Computed values

[r2SCAN meta-GGA] Sr2FeTaO6 (P4/mmm): average volume per atom = 12.7 Å³/atom; vs experimental value: Sr2FeTaO6 (P21/c): volume = 12.57 Å³/atom (diffraction)
[r2SCAN meta-GGA] orthorhombic VTiMo2O8 (Pmmm, orthorhombic) (remark: doubtful: the cell isn't fully relaxed): magnetic moment = 0.22 Bohr magnetons per atom
[GW (G0W0@PBE)] tetragonal PbTlClI2 (P4/mmm, tetragonal): calculated energy band gap = 1.89 eV
[LAK] orthorhombic VTaTiN3 (Imm2, orthorhombic): average volume per atom = 10.0 Å³/atom
[SevenNet-0 (machine-learned potential)] cubic perovskite barium titanate, ε_biax = -4.5% in the (110) plane, all other strains zero: strain energy = 72.79 meV per atom, direction-averaged in-plane stress σ_ip (positive for tension) = -22.08 GPa
[DFT (PBE)] rhombohedral ScKO2 (R-3m, rhombohedral): formation energy = -2.76 eV per atom
[r2SCAN meta-GGA] orthorhombic Nb2TaC3 (Immm, orthorhombic), shear strain of +3% between the [010] and [100] directions: DOS within ~0.2 eV of E_F = 0.320 states/eV per atom, strain energy = 5.563 meV per atom, tangential stress = 5.390 GPa
[DFT (PBE)] rhombohedral ZnSiTe3 (R3c, rhombohedral) (remark: doubtful): DOS within ~0.2 eV of E_F = 0.343 states/eV per atom
[PET-OMat-S (machine-learned potential)] rhombohedral Au4C3 (R-3m, rhombohedral), at 2.5 gigapascals: average volume per atom = 14.8 Å³/atom
[vdW-DF-cx] monoclinic YLaC2I2 (Cm, monoclinic): DOS within ~0.2 eV of E_F = 0.295 states/eV per atom
[MACE-MPA-0 (machine-learned potential)] tetragonal Ni5PtFeMn (P4/mmm, tetragonal), (100) in-plane biaxial strain of -1%: average volume per atom = 11.9 Å³/atom
[HSE06@PBE] trigonal Li2Rb2TeSe3 (P3m1, trigonal), at 0.5 gigapascals: calculated minimum direct energy gap = 1.431 eV